KScNb2O6 (space group I-42m) by DFT-PBE → density of states within about 0.2 eV of the Fermi energy 0.617 states/eV per atom
B2 HfPt by rSCAN (remark: without LO-TO splitting) → highest optical phonon frequency at Γ 101 1/cm
Pb3ZrTi2O9 (space group P4mm) by DFT (LDA) → volume per atom 12.7 Å³ per atom
CuAsF4 (space group R-3m), at the lattice parameters of CuSbF4 by DFT (LDA) → me* 1.11 m0
zinc-blende MgSe (space group F-43m) by DFT-PBE → Hill-averaged shear modulus GH 15.67 GPa, VRH-averaged elastic modulus E 42.07 GPa, C11 57.16 GPa, C12 38.18 GPa, C44 21.93 GPa
GeBi2Te4, 2D slab by DFT-r2SCAN → theoretical minimum direct energy gap 0.739 eV
Ta3NbC4 (space group Pmm2) by PET-OMat-S (machine-learned potential) → compression modulus 272 GPa
Ti2Pt3S2Se8 (space group P-3m1), at the lattice parameters of Zr2Pt3S2Se8 by r2SCAN+rVV10 → theoretical energy gap 0.00 eV
Na2CuCl3 (space group P-3m1), at 12 GPa by DFT-PBEsol → cell length a 3.594 Å, unit-cell parameter c 8.580 Å, theoretical density 3.735 g/cm^3, avg. NN distance rNN 2.497 Å, minimum first-shell distance around Cu 2.426 Å, maximum first-shell Cu–neighbour separation r_max 2.426 Å
alpha-cristobalite SiO2, -1% [001] uniaxial strain by DFT-PBEsol (remark: without LO-TO splitting) → highest optical phonon frequency at Γ 1180 1/cm; vs measured: unstrained SiO2 (P41212): highest zone-centre phonon = 1196 cm⁻¹ (powder, infrared spectroscopy)
GaTaCl8 (space group P2), at the lattice parameters of InTaCl8 by PBE+D3(BJ) → avg. NN distance rNN 2.258 Å
VPt2S6, 2D slab, at the lattice parameters of VPt2Se6 by vdW-DF-cx → theoretical energy gap 0.00 eV
CsRbSn2I6 (space group P4/mmm) by DFT-HSE06 → theoretical minimum direct energy gap 1.000 eV; vs measured: Cs0.5Rb0.5SnI3 (alloy, Pnma): band gap = 1.5 eV (film, photoluminescence peak)
TlBiSSe (space group P4/mmm) by DFT-PBE → cell length a 4.313 Å, unit-cell parameter c 5.929 Å, theoretical density 7.895 g/cm^3, avg. NN distance rNN 2.965 Å
Co5Ge2Si3 (space group P4/mmm), -0.5% biaxial strain parallel to (001) by SevenNet-l3i5 (machine-learned potential) → volume per atom 11.4 Å³ per atom
In3P2As (space group Imm2), +1.5% uniaxial strain along [100] by PET-OMat-S (machine-learned potential) → strain energy Es 1.425 meV/atom, tension-positive uniaxial stress 1.121 GPa
ScPb2TaO6 (space group Pmm2), +0.5% biaxial strain in the (001) plane by DFT-PBEsol → strain energy Es 0.455 meV/atom, mean biaxial stress (tension positive) 1.234 GPa
InSbS3 (space group R3m) by PET-OMAD-S+D3(BJ) (machine-learned potential) → compression modulus 50 GPa
KLaZr2O6 (space group Fm-3m) by DFT-PBE (remark: doubtful) → direction-averaged hole mass mh (harmonic mean) 1.418 m0
CuCr4AlTe8 (space group F-43m), +1.2% [110] uniaxial strain by DFT-PBE → volume per atom 26.4 Å³ per atom
GaAlN2 (space group P3m1) by DFT-PBEsol → volume per atom 10.9 Å³ per atom
MoVS2Se2 (space group P-6m2) by revPBE → total magnetic moment per atom 0.16 μB per atom
FeCl3, 2D slab by DFT (LDA) → IP 6.97 eV
GaAl5As6 (space group Pmm2) by DFT-r2SCAN → theoretical minimum direct energy gap 1.772 eV
RuNi3Si2 (space group P-3m1) by SevenNet-0 (machine-learned potential) → C44 47.66 GPa
Ti (space group P6/mmm) by PW91 → compression modulus 119 GPa; vs measured: bulk modulus = 111 GPa (polycrystal, resonant ultrasound)
RbAu4In2 (space group I4/mcm), +1.6% [001] uniaxial strain by DFT-PBEsol → tension-positive uniaxial stress 0.863 GPa
NbW3Se8 (space group P-6m2), +1% biaxial strain in the (0001) plane by r2SCAN+rVV10 → lowest zone-centre optic mode frequency (negative when imaginary) 14.53 1/cm
InAl2As3 (space group P3m1), uniaxial strain ∥ [0001]: +2.4%, transverse dimensions constant by GFN1-xTB (tight binding) (remark: without LO-TO splitting) → highest optical phonon frequency at Γ 337 1/cm
Bi2S3, 2D slab, biaxial strain ε∥ = -1% by DFT-PBEsol (remark: doubtful) → direction-averaged hole mass mh (harmonic mean) 0.531 m0
Re2S3Se (space group R3m) by PBE+D3(BJ) → theoretical density 8.678 g/cm^3, avg. NN distance rNN 2.414 Å, cell length a 3.145 Å, unit-cell parameter c 36.70 Å, average of the 6 shortest interatomic distances from the Re site 2.436 Å
YI3, 2D slab, at the lattice parameters of SbI3 by DFT-PBE (remark: without LO-TO splitting) → highest optical phonon frequency at Γ 200 1/cm